According to PBEsol, hexagonal Al4SiC4 (under uniaxial strain of +0.75% in the [11-20] direction) (remark: without LO-TO splitting) has a top zone-centre optical mode of 888 cm-1. At the HISS level, monoclinic PdNiCo2Zr2 (No. 12) (remark: without LO-TO splitting) shows a top zone-centre optical mode of 347 cm-1. According to SevenNet-l3i5 (machine-learned potential), monoclinic Al3V2 (No. 12) (remark: doubtful: it relaxed to a cell whose proportions differ from the given one's by over 8%; without LO-TO splitting) has a top zone-centre optical mode of 351 cm-1. At the PET-MAD-S 1.6+D3(BJ) (machine-learned potential) level, tetragonal HgCuAgGeSe4 (No. 82) (remark: without LO-TO splitting) shows a top zone-centre optical mode of 256 cm-1. At the r2SCAN+rVV10 level, trigonal PdNiMnS6 (No. 149) (remark: not the ground state; without LO-TO splitting) shows a top zone-centre optical mode of 366 cm-1. According to PBEsol, tetragonal AlInCu2Se4 (No. 82) ((001) in-plane biaxial strain of +1.5%, no out-of-plane cell relaxation) (remark: without LO-TO splitting) has a top zone-centre optical mode of 325 cm-1. According to r²SCAN, rhombohedral MgSe (No. 160) (remark: without LO-TO splitting) has a top zone-centre optical mode of 317 cm-1. According to r²SCAN, cubic RuMn4Ta (No. 216) ((111) in-plane biaxial strain of +2%, no out-of-plane cell relaxation) (remark: without LO-TO splitting) has a top zone-centre optical mode of 250 cm-1. According to LDA, tetragonal FeNb2 (No. 140) (remark: without LO-TO splitting) has a top zone-centre optical mode of 305 cm-1. According to PBEsol, trigonal Pt3Si2 (No. 164) (remark: without LO-TO splitting) has a top zone-centre optical mode of 339 cm-1. According to HSE06, tetragonal NiPd2Co (No. 123) (remark: doubtful: it relaxed to a cell whose proportions differ from the given one's by over 8%; without LO-TO splitting) has a top zone-centre optical mode of 234 cm-1. At the HISS level, NbW2C2N (Amm2) (remark: without LO-TO splitting) shows a top zone-centre optical mode of 691 cm-1. At the PBEsol level, orthorhombic Sn2CaSrO6 (No. 26) (remark: without LO-TO splitting) shows a top zone-centre optical mode of 704 cm-1. According to r²SCAN, monoclinic WMgO4 (No. 14) (remark: without LO-TO splitting) has a top zone-centre optical mode of 1047 cm-1. Experimentally, WMgO4 (P2/c) has a highest zone-centre phonon of 917 cm⁻¹ (Raman spectroscopy). According to PBEsol, pyrochlore Ti2Lu2O7 ((001) biaxial strain, ε = +0.5%) (remark: without LO-TO splitting) has a top zone-centre optical mode of 783 cm-1. At the PET-OMAD-S (machine-learned potential) level, monoclinic Pb6S5Te (No. 12) (remark: without LO-TO splitting) shows a top zone-centre optical mode of 204 cm-1. At the MACE-MPA-0 (machine-learned potential) level, cubic Laves phase Co2Nb ((001) biaxial strain, ε = +1%) (remark: without LO-TO splitting) shows a top zone-centre optical mode of 306 cm-1. According to PBEsol, tetragonal PtRh (No. 123) (remark: without LO-TO splitting) has a top zone-centre optical mode of 224 cm-1. According to LDA, trigonal BiMgTlBr6 (No. 149) (remark: without LO-TO splitting) has a top zone-centre optical mode of 243 cm-1. At the PBEsol level, chalcopyrite SnZnN2 (external pressure of 2.5 GPa) (remark: without LO-TO splitting) shows a top zone-centre optical mode of 652 cm-1. According to PET-OMat-S (machine-learned potential), Pb2OSe (I-42d) (remark: doubtful: it relaxed to a cell whose proportions differ from the given one's by over 8%; without LO-TO splitting) has a top zone-centre optical mode of 280 cm-1. At the PBEsol level, tetragonal AgPN2 (No. 122) (external pressure of 16 GPa) (remark: without LO-TO splitting) shows a top zone-centre optical mode of 1132 cm-1. According to GAM, tetragonal NiIrSi (No. 131) (remark: without LO-TO splitting) has a top zone-centre optical mode of 450 cm-1. At the SevenNet-l3i5 (machine-learned potential) level, cubic GaCoMn2 (No. 216) ((001) biaxial strain, ε = +1.2%) (remark: without LO-TO splitting) shows a top zone-centre optical mode of 215 cm-1. At the PBEsol level, rhombohedral Ga2InBAs4 (No. 160) (remark: without LO-TO splitting) shows a top zone-centre optical mode of 613 cm-1. At the r²SCAN level, cubic Al3Mn (No. 221) (external pressure of 12 GPa) (remark: without LO-TO splitting) shows a top zone-centre optical mode of 440 cm-1. According to MACE-MPA-0 (machine-learned potential), tetragonal CuLaGe2Si (No. 107) (remark: without LO-TO splitting) has a top zone-centre optical mode of 290 cm-1. According to PBEsol, tetragonal CuZrSi2 (No. 129) (remark: without LO-TO splitting) has a top zone-centre optical mode of 365 cm-1. According to PBEsol, cubic Al4ZrHf (No. 216) (remark: without LO-TO splitting) has a top zone-centre optical mode of 490 cm-1. According to r²SCAN, tetragonal AlGa2Ir3 (No. 123) ((001) in-plane biaxial strain of +1.5%, no out-of-plane cell relaxation) (remark: without LO-TO splitting) has a top zone-centre optical mode of 353 cm-1. At the r²SCAN level, tetragonal ThSiSe (No. 139) ([110], [001] shear strain component = +4.5%) (remark: without LO-TO splitting) shows a top zone-centre optical mode of 315 cm-1. At the r²SCAN level, monoclinic TiO2 (No. 12) (lattice fixed to that of HfO2) (remark: without LO-TO splitting) shows a top zone-centre optical mode of 669 cm-1. Measurements on unstrained TiO2 (rutile, P42/mnm) find a highest zone-centre phonon of 826 cm⁻¹ (Raman).